Simulation summary

According to Boltzmann equation in r²SCAN, ScAlCO in P63mc has a coherence fraction κC/(κP + κC) at 300 K from r2SCAN BTE calculations of 0.59 %, a ratio of maximum to minimum directional lattice thermal conductivity at 300 K from the Boltzmann transport equation with the r2SCAN functional of 1.17, a lowest directional κL at 300 K (r2SCAN, phonon BTE) of 23.79 W m⁻¹ K⁻¹, a r2SCAN Boltzmann-equation mean phonon linewidth relative to frequency at 300 K of 0.93 % and an average lattice thermal conductivity at 300 K from the Boltzmann transport equation with r2SCAN of 26.40 W m⁻¹ K⁻¹.

At the Boltzmann equation in r²SCAN level, BaNb4O5F in P4/mmm shows a coherence fraction κC/(κP + κC) at 300 K from r2SCAN BTE calculations of 2.30 % and a r2SCAN Boltzmann-equation mean phonon linewidth relative to frequency at 300 K of 0.89 %.

According to Boltzmann equation in r²SCAN, ErAgO2 in R-3m has a coherence fraction κC/(κP + κC) at 300 K from r2SCAN BTE calculations of 0.76 %, a ratio of maximum to minimum directional lattice thermal conductivity at 300 K from the Boltzmann transport equation with the r2SCAN functional of 1.17, a lowest directional κL at 300 K (r2SCAN, phonon BTE) of 12.16 W m⁻¹ K⁻¹, a r2SCAN Boltzmann-equation mean phonon linewidth relative to frequency at 300 K of 2.16 % and a κl,avg at T = 300 K (r²SCAN) of 12.8 W m⁻¹ K⁻¹.

According to Boltzmann equation in r²SCAN, Sr3MoO6 in R-3 has a coherence fraction κC/(κP + κC) at 300 K from r2SCAN BTE calculations of 7.14 %, a ratio of maximum to minimum directional lattice thermal conductivity at 300 K from the Boltzmann transport equation with the r2SCAN functional of 1.23, a lowest directional κL at 300 K (r2SCAN, phonon BTE) of 4.60 W m⁻¹ K⁻¹, an average frequency-normalised phonon broadening at 300 K at the r2SCAN level of 2.5 % and a κl,avg at T = 300 K (r²SCAN) of 5.29 W m⁻¹ K⁻¹.

According to Boltzmann equation in r²SCAN, LaOS in Cmce has a coherence fraction κC/(κP + κC) at 300 K from r2SCAN BTE calculations of 4.37 %, a ratio of maximum to minimum directional lattice thermal conductivity at 300 K from the Boltzmann transport equation with the r2SCAN functional of 1.84, a κ_lat along the lowest-conductivity axis (T = 300 K, r²SCAN) of 3.84 W m⁻¹ K⁻¹, a r2SCAN Boltzmann-equation mean phonon linewidth relative to frequency at 300 K of 2.03 % and an average lattice thermal conductivity at 300 K from the Boltzmann transport equation with r2SCAN of 5.94 W m⁻¹ K⁻¹.

According to Boltzmann equation in r²SCAN, ilmenite CdSnO3 in R-3 has a coherence fraction κC/(κP + κC) at 300 K from r2SCAN BTE calculations of 2.85 %, a ratio of maximum to minimum directional lattice thermal conductivity at 300 K from the Boltzmann transport equation with the r2SCAN functional of 1.46, a lowest directional κL at 300 K (r2SCAN, phonon BTE) of 6.38 W m⁻¹ K⁻¹, a r2SCAN Boltzmann-equation mean phonon linewidth relative to frequency at 300 K of 1.71 % and an average lattice thermal conductivity at 300 K from the Boltzmann transport equation with r2SCAN of 8.32 W m⁻¹ K⁻¹.

At the Boltzmann equation in r²SCAN level, NaScS2 in R-3m shows a coherence fraction κC/(κP + κC) at 300 K from r2SCAN BTE calculations of 2.00 %, a ratio of maximum to minimum directional lattice thermal conductivity at 300 K from the Boltzmann transport equation with the r2SCAN functional of 2.48, a lowest directional κL at 300 K (r2SCAN, phonon BTE) of 3.25 W m⁻¹ K⁻¹, a r2SCAN Boltzmann-equation mean phonon linewidth relative to frequency at 300 K of 1.40 %, an average lattice thermal conductivity at 300 K from the Boltzmann transport equation with r2SCAN of 6.44 W m⁻¹ K⁻¹ and a direction-averaged κL (r2SCAN, 300 K, 20 nm grains) of 3.7 W m⁻¹ K⁻¹.

At the Boltzmann equation in r²SCAN level, Gd3GaO6 in Cmc21 shows a coherence fraction κC/(κP + κC) at 300 K from r2SCAN BTE calculations of 7.00 % and a r2SCAN Boltzmann-equation mean phonon linewidth relative to frequency at 300 K of 2.00 %.

At the Boltzmann equation in r²SCAN level, BaCaSn in Pnma shows a coherence fraction κC/(κP + κC) at 300 K from r2SCAN BTE calculations of 5.00 %, a ratio of maximum to minimum directional lattice thermal conductivity at 300 K from the Boltzmann transport equation with the r2SCAN functional of 1.19, a lowest directional κL at 300 K (r2SCAN, phonon BTE) of 1.50 W m⁻¹ K⁻¹, a r2SCAN Boltzmann-equation mean phonon linewidth relative to frequency at 300 K of 1.40 % and an average lattice thermal conductivity at 300 K from the Boltzmann transport equation with r2SCAN of 1.59 W m⁻¹ K⁻¹.

According to Boltzmann equation in r²SCAN, La4Ti3O12 in R-3 has a coherence fraction κC/(κP + κC) at 300 K from r2SCAN BTE calculations of 23.44 %, a ratio of maximum to minimum directional lattice thermal conductivity at 300 K from the Boltzmann transport equation with the r2SCAN functional of 1.09, a lowest directional κL at 300 K (r2SCAN, phonon BTE) of 2.65 W m⁻¹ K⁻¹, an average frequency-normalised phonon broadening at 300 K at the r2SCAN level of 3.3 % and an average lattice thermal conductivity at 300 K from the Boltzmann transport equation with r2SCAN of 2.80 W m⁻¹ K⁻¹.

At the Boltzmann equation in r²SCAN level, Cu2MgGeTe4 in I-42m shows a coherence fraction κC/(κP + κC) at 300 K from r2SCAN BTE calculations of 1.29 %, a ratio of maximum to minimum directional lattice thermal conductivity at 300 K from the Boltzmann transport equation with the r2SCAN functional of 1.23, a κ_lat along the lowest-conductivity axis (T = 300 K, r²SCAN) of 5.51 W m⁻¹ K⁻¹, a r2SCAN Boltzmann-equation mean phonon linewidth relative to frequency at 300 K of 1.40 % and an average lattice thermal conductivity at 300 K from the Boltzmann transport equation with r2SCAN of 6.38 W m⁻¹ K⁻¹.

According to Boltzmann equation in r²SCAN, SrZnOTe in P63mc has a coherence fraction κC/(κP + κC) at 300 K from r2SCAN BTE calculations of 1.25 %, a ratio of maximum to minimum directional lattice thermal conductivity at 300 K from the Boltzmann transport equation with the r2SCAN functional of 2.55, a lowest directional κL at 300 K (r2SCAN, phonon BTE) of 2.31 W m⁻¹ K⁻¹, an average frequency-normalised phonon broadening at 300 K at the r2SCAN level of 1.5 % and an average lattice thermal conductivity at 300 K from the Boltzmann transport equation with r2SCAN of 4.69 W m⁻¹ K⁻¹.

According to Boltzmann equation in r²SCAN, SrLaZnRuO6 in Pc has a coherence fraction κC/(κP + κC) at 300 K from r2SCAN BTE calculations of 15.74 % and a r2SCAN Boltzmann-equation mean phonon linewidth relative to frequency at 300 K of 3.24 %.

According to Boltzmann equation in r²SCAN, Ba3Si2As4 in C2/c has a coherence fraction κC/(κP + κC) at 300 K from r2SCAN BTE calculations of 12.51 %, a ratio of maximum to minimum directional lattice thermal conductivity at 300 K from the Boltzmann transport equation with the r2SCAN functional of 1.46, a lowest directional κL at 300 K (r2SCAN, phonon BTE) of 0.97 W m⁻¹ K⁻¹, a r2SCAN Boltzmann-equation mean phonon linewidth relative to frequency at 300 K of 2.09 % and a κl,avg at T = 300 K (r²SCAN) of 1.14 W m⁻¹ K⁻¹.

According to Boltzmann equation in r²SCAN, spinel Mn ferrite in Fd-3m has a coherence fraction κC/(κP + κC) at 300 K from r2SCAN BTE calculations of 5.00 % and an average frequency-normalised phonon broadening at 300 K at the r2SCAN level of 2.9 %.

As measured, CuGaTe2 (I-42d) has a thermal conductivity of 5.5 W/(m K) (polycrystal, 97% dense, 300 K, absolute steady-state method). According to Boltzmann equation in r²SCAN+rVV10, chalcopyrite copper gallium ditelluride in I-42d has a coherence fraction κC/(κP + κC) at 300 K from r2SCAN BTE calculations of 1.21 %, a ratio of maximum to minimum directional lattice thermal conductivity at 300 K from the Boltzmann transport equation with the r2SCAN functional of 1.00, a lowest directional κL at 300 K (r2SCAN, phonon BTE) of 13.18 W m⁻¹ K⁻¹, a r2SCAN Boltzmann-equation mean phonon linewidth relative to frequency at 300 K of 0.98 % and an isotropically averaged lattice contribution to the thermal conductivity at 300 K (vdW-corrected r2SCAN) of 13.2 W m⁻¹ K⁻¹.

Measurements on HfO2 (P21/c) find a thermal conductivity of 1.67 W/(m K) (monoclinic, 311 K). At the Boltzmann equation in r²SCAN level, baddeleyite-type hafnium dioxide shows a coherence fraction κC/(κP + κC) at 300 K from r2SCAN BTE calculations of 2.87 %, a ratio of maximum to minimum directional lattice thermal conductivity at 300 K from the Boltzmann transport equation with the r2SCAN functional of 1.34, a lowest directional κL at 300 K (r2SCAN, phonon BTE) of 10.30 W m⁻¹ K⁻¹, an average frequency-normalised phonon broadening at 300 K at the r2SCAN level of 1.4 % and a κl,avg at T = 300 K (r²SCAN) of 12.34 W m⁻¹ K⁻¹.

According to Boltzmann equation in r²SCAN, Sc2GeP in Cmcm has a coherence fraction κC/(κP + κC) at 300 K from r2SCAN BTE calculations of 1.21 % and a r2SCAN Boltzmann-equation mean phonon linewidth relative to frequency at 300 K of 0.57 %.

At the Boltzmann equation in r²SCAN level, Ag2ZnSiSe3S in Cm shows a coherence fraction κC/(κP + κC) at 300 K from r2SCAN BTE calculations of 22.66 %, a ratio of maximum to minimum directional lattice thermal conductivity at 300 K from the Boltzmann transport equation with the r2SCAN functional of 1.46, a lowest directional κL at 300 K (r2SCAN, phonon BTE) of 0.55 W m⁻¹ K⁻¹, a r2SCAN Boltzmann-equation mean phonon linewidth relative to frequency at 300 K of 7.23 % and an average lattice thermal conductivity at 300 K from the Boltzmann transport equation with r2SCAN of 0.70 W m⁻¹ K⁻¹.

At the Boltzmann equation in r²SCAN level, M-type gadolinium orthotantalate in C2/c shows a coherence fraction κC/(κP + κC) at 300 K from r2SCAN BTE calculations of 6.80 % and an average frequency-normalised phonon broadening at 300 K at the r2SCAN level of 2.2 %.

At the Boltzmann equation in r²SCAN+rVV10 level, Ge2Te3 in P-31m shows a coherence fraction κC/(κP + κC) at 300 K from r2SCAN BTE calculations of 6.17 % and an average frequency-normalised phonon broadening at 300 K from r2SCAN including dispersion interactions of 2.6 %.

At the Boltzmann equation in r²SCAN level, Y3AlO6 in Cmc21 shows a coherence fraction κC/(κP + κC) at 300 K from r2SCAN BTE calculations of 8.48 %, a ratio of maximum to minimum directional lattice thermal conductivity at 300 K from the Boltzmann transport equation with the r2SCAN functional of 1.63, a lowest directional κL at 300 K (r2SCAN, phonon BTE) of 4.02 W m⁻¹ K⁻¹, a r2SCAN Boltzmann-equation mean phonon linewidth relative to frequency at 300 K of 1.81 %, an average lattice thermal conductivity at 300 K from the Boltzmann transport equation with r2SCAN of 5.30 W m⁻¹ K⁻¹ and a direction-averaged κL (r2SCAN, 300 K, 20 nm grains) of 2.36 W m⁻¹ K⁻¹.

According to Boltzmann equation in r²SCAN+rVV10, Cu2InAlTe4 in I-4 has a coherence fraction κC/(κP + κC) at 300 K from r2SCAN BTE calculations of 1.00 %, a ratio of maximum to minimum directional lattice thermal conductivity at 300 K from the Boltzmann transport equation with the r2SCAN functional of 1.08, a lowest directional κL at 300 K (r2SCAN, phonon BTE) of 7.85 W m⁻¹ K⁻¹, a r2SCAN Boltzmann-equation mean phonon linewidth relative to frequency at 300 K of 1.20 % and an isotropically averaged lattice contribution to the thermal conductivity at 300 K (vdW-corrected r2SCAN) of 8.28 W m⁻¹ K⁻¹.

According to Boltzmann equation in r²SCAN+rVV10, MgSnP2 in I-42d has a coherence fraction κC/(κP + κC) at 300 K from r2SCAN BTE calculations of 0.71 %, a ratio of maximum to minimum directional lattice thermal conductivity at 300 K from the Boltzmann transport equation with the r2SCAN functional of 1.13, a lowest directional κL at 300 K (r2SCAN, phonon BTE) of 17.92 W m⁻¹ K⁻¹, an average frequency-normalised phonon broadening at 300 K from r2SCAN including dispersion interactions of 0.8 % and an average lattice thermal conductivity at 300 K from the Boltzmann transport equation with r2SCAN of 18.70 W m⁻¹ K⁻¹.

According to Boltzmann equation in r²SCAN, ZrSn2O6 in P-31m has a coherence fraction κC/(κP + κC) at 300 K from r2SCAN BTE calculations of 1.83 %, a ratio of maximum to minimum directional lattice thermal conductivity at 300 K from the Boltzmann transport equation with the r2SCAN functional of 1.13, a lowest directional κL at 300 K (r2SCAN, phonon BTE) of 15.59 W m⁻¹ K⁻¹, an average frequency-normalised phonon broadening at 300 K at the r2SCAN level of 1.1 % and an average lattice thermal conductivity at 300 K from the Boltzmann transport equation with r2SCAN of 16.98 W m⁻¹ K⁻¹.

According to Boltzmann equation in r²SCAN, clinopyroxene MgGeO3 in C2/c has a coherence fraction κC/(κP + κC) at 300 K from r2SCAN BTE calculations of 3.92 %, a ratio of maximum to minimum directional lattice thermal conductivity at 300 K from the Boltzmann transport equation with the r2SCAN functional of 1.83, a κ_lat along the lowest-conductivity axis (T = 300 K, r²SCAN) of 9.85 W m⁻¹ K⁻¹, a r2SCAN Boltzmann-equation mean phonon linewidth relative to frequency at 300 K of 1.12 % and an average lattice thermal conductivity at 300 K from the Boltzmann transport equation with r2SCAN of 12.72 W m⁻¹ K⁻¹.

According to Boltzmann equation in r²SCAN+rVV10, Sr2SCl2 in R-3m has a coherence fraction κC/(κP + κC) at 300 K from r2SCAN BTE calculations of 2.88 %, a ratio of maximum to minimum directional lattice thermal conductivity at 300 K from the Boltzmann transport equation with the r2SCAN functional of 4.74, a lowest directional κL at 300 K (r2SCAN, phonon BTE) of 0.99 W m⁻¹ K⁻¹, a r2SCAN Boltzmann-equation mean phonon linewidth relative to frequency at 300 K of 2.02 % and an isotropically averaged lattice contribution to the thermal conductivity at 300 K (vdW-corrected r2SCAN) of 3.47 W m⁻¹ K⁻¹.

According to Boltzmann equation in r²SCAN, RbCuHfSe3 in P21/m has a coherence fraction κC/(κP + κC) at 300 K from r2SCAN BTE calculations of 8.35 %, a ratio of maximum to minimum directional lattice thermal conductivity at 300 K from the Boltzmann transport equation with the r2SCAN functional of 3.90, a lowest directional κL at 300 K (r2SCAN, phonon BTE) of 0.58 W m⁻¹ K⁻¹, a r2SCAN Boltzmann-equation mean phonon linewidth relative to frequency at 300 K of 3.13 % and an average lattice thermal conductivity at 300 K from the Boltzmann transport equation with r2SCAN of 1.39 W m⁻¹ K⁻¹.

At the Boltzmann equation in r²SCAN+rVV10 level, AgCd2InS4 in Cm shows a coherence fraction κC/(κP + κC) at 300 K from r2SCAN BTE calculations of 9.47 %, a ratio of maximum to minimum directional lattice thermal conductivity at 300 K from the Boltzmann transport equation with the r2SCAN functional of 1.59, a lowest directional κL at 300 K (r2SCAN, phonon BTE) of 0.95 W m⁻¹ K⁻¹, a r2SCAN Boltzmann-equation mean phonon linewidth relative to frequency at 300 K of 3.31 % and an average lattice thermal conductivity at 300 K from the Boltzmann transport equation with r2SCAN of 1.14 W m⁻¹ K⁻¹.

According to Boltzmann equation in r²SCAN, Li2HgSiSe4 in I-42m has a coherence fraction κC/(κP + κC) at 300 K from r2SCAN BTE calculations of 4.69 %, a ratio of maximum to minimum directional lattice thermal conductivity at 300 K from the Boltzmann transport equation with the r2SCAN functional of 1.32, a lowest directional κL at 300 K (r2SCAN, phonon BTE) of 1.70 W m⁻¹ K⁻¹, a r2SCAN Boltzmann-equation mean phonon linewidth relative to frequency at 300 K of 2.34 % and an average lattice thermal conductivity at 300 K from the Boltzmann transport equation with r2SCAN of 2.06 W m⁻¹ K⁻¹.

According to Boltzmann equation in r²SCAN+rVV10, Ga2AlSb3 in I-4m2 has a coherence fraction κC/(κP + κC) at 300 K from r2SCAN BTE calculations of 0.19 %, a ratio of maximum to minimum directional lattice thermal conductivity at 300 K from the Boltzmann transport equation with the r2SCAN functional of 1.39, a lowest directional κL at 300 K (r2SCAN, phonon BTE) of 28.78 W m⁻¹ K⁻¹, an average frequency-normalised phonon broadening at 300 K from r2SCAN including dispersion interactions of 0.5 % and an average lattice thermal conductivity at 300 K from the Boltzmann transport equation with r2SCAN of 36.24 W m⁻¹ K⁻¹.

According to Boltzmann equation in r²SCAN+rVV10, ordered MgTe0.5S0.5 in R3m has a coherence fraction κC/(κP + κC) at 300 K from r2SCAN BTE calculations of 0.59 %, a ratio of maximum to minimum directional lattice thermal conductivity at 300 K from the Boltzmann transport equation with the r2SCAN functional of 1.51, a lowest directional κL at 300 K (r2SCAN, phonon BTE) of 8.47 W m⁻¹ K⁻¹, a r2SCAN Boltzmann-equation mean phonon linewidth relative to frequency at 300 K of 0.92 %, an average lattice thermal conductivity at 300 K from the Boltzmann transport equation with r2SCAN of 11.36 W m⁻¹ K⁻¹ and an orientationally averaged lattice contribution to the thermal conductivity for a crystallite size of 20 nm at 300 K (vdW-corrected r2SCAN) of 3.52 W m⁻¹ K⁻¹.